Computed values

TiAl (space group P4/nmm) by r2SCAN+rVV10 -> calculated bandgap 0.00 eV; vs experiment: TiAl (P4/mmm): band gap = 0 eV (metallic, no gap)
AuAg, (11-20) film, about 9 Å thick ({110} on the underlying cubic axes), with Zn for the outermost Ag by DFT-PBEsol -> mean NN distance 2.715 Å, separation of the outermost nuclei along the surface normal 6.901 Å, shortest interatomic distance between a substituted site and the remainder of the film 2.669 Å
TiO2 (titanium oxide) (space group Pnma, No. 62), (001) surface, 4.5 Å film by SCAN -> IP 6.69 eV; vs experiment: TiO2 (P42/mnm): ionisation energy = 7.57 eV (single crystal, (001) face, UPS work function plus XPS valence-band edge)
HfPtSe2Te2 (space group P3m1, No. 156), Bi_Te center (next to 3 Pt), 1 in 8 by rev-vdW-DF2 (remark: doubtful: it includes the strain energy of another functional's geometry) -> substitution energy E_sub 0.45 eV
HInO2(110) slab (space group Pmn21, No. 31), 13.6 Å film by DFT-r2SCAN -> IP 6.76 eV
Hf2SnSiO8 (space group I-4m2, No. 119), Bi_Hf center (4-fold site), 1 in 4 by DFT-PBEsol (remark: doubtful) -> total magnetic moment per cell 0.108 μ_B, maximum site-projected spin moment 0.025 μ_B
PbSi5 (lead silicide) (space group P3m1, No. 156), (11-20) surface, 6.0 Å film by DFT-PBEsol -> average DOS within approximately ±0.2 eV of the Fermi level 0.390 states/eV per atom
HfZrN2Cl2 (space group C2/m, No. 12), two-dimensional structure, 1 layer by PET-OMat-S+D3(BJ) (machine-learned potential) -> energy of cleavage 0.28 J m⁻²